Simulation summary

| Crystal | Symmetry | System | Functional | Remark | Result | experiment |
|---|---|---|---|---|---|---|
| TaMoSe4 | P-6m2 | - | revTPSS | - | density of electronic states g(E) within roughly 0.4 eV on either side of the Fermi level 0.363 states/eV per atom | - |
| marcasite-type RuP2 | - | - | DFT (PBEsol) | - | cell volume per atom 14.3 Å³/atom | volume = 14.42 Å³/atom (diffraction) |
| Cd6S5Se | P3m1 | Ag substituting for Cd (site 3 of 6), 16.7% Ag | PBEsol+D3 | doubtful | total spin magnetic moment of the cell 0.186 μ_B; maximum local spin moment 0.103 μ_B | - |
| ordered Hf0.25Ti0.75Si | Pmmm, #47 | - | DFT (LDA) | - | calculated E_gap 0.00 eV | - |